Computed values

According to PW91, tetragonal SiGe (space group I-4m2, #119) has a volume of 17.4 Å3/atom.
At the PET-OMat-S (machine-learned potential) level, hexagonal In2VCS (space group P-6m2, #187) shows a volume of 19.3 Å3/atom.
At the PBE level, Cr7MoN8 (space group Cm) (+0.75% biaxial strain in the (001) plane) (remark: doubtful) shows a volume of 8.5 Å3/atom.
At the MACE-MPA-0 (machine-learned potential) level, Ni3Au3Sn2 (space group Pm) (+0.5% biaxial strain in the (001) plane) shows a volume of 16.3 Å3/atom.
At the PBE level, B2 VRu (under biaxial strain of +1% in the (001) plane) shows a volume of 13.6 Å3/atom. Experiment gives unstrained VRu (Pm-3m) a volume of 13.50 Å³/atom (diffraction).
At the revPBE+D3(BJ) level, tetragonal MgSnS2 (space group P4/mmm, #123) shows a volume of 20.8 Å3/atom.
At the PBE level, β-MoSi2 (space group P6222, #180) shows a volume of 13.5 Å3/atom. In the lab, MoSi2 (I4/mmm) shows a volume of 13.42 Å³/atom (diffraction).
According to MS2, WC-type MoC (at 12 GPa) has a volume of 10.0 Å3/atom.
According to rigid-ion Morse (force field), SrFe2ZrO6 (space group Imm2) (+1% biaxial strain in the (001) plane) has a volume of 11.7 Å3/atom.
At the r2SCAN level, Si2SnGe (space group P31m) (-1% biaxial strain in the (0001) plane) shows a volume of 23.7 Å3/atom.
At the PBEsol level, hexagonal WMoN2 (space group P63/mmc, #194) (uniaxially strained by -0.75% along [0001]) shows a volume of 9.9 Å3/atom.
At the r2SCAN+rVV10 level, rhombohedral SrTiO3 (space group R3m, #160) shows a volume of 11.9 Å3/atom. When SrTiO3 (Pm-3m) is measured, the volume is 11.85 Å³/atom (diffraction).